C<sub>4</sub>H<sub>6</sub>N<sub>2</sub>S<sub>2</sub>Sn (Pmmn, orthorhombic), under 4 GPa pressure
functional: r²SCAN+D3(BJ)
average volume per atom: 11 Å³/atom
lab value: C4H6N2S2Sn (Pmmn) at ambient pressure: volume = 13.92 Å³/atom (174 K, diffraction)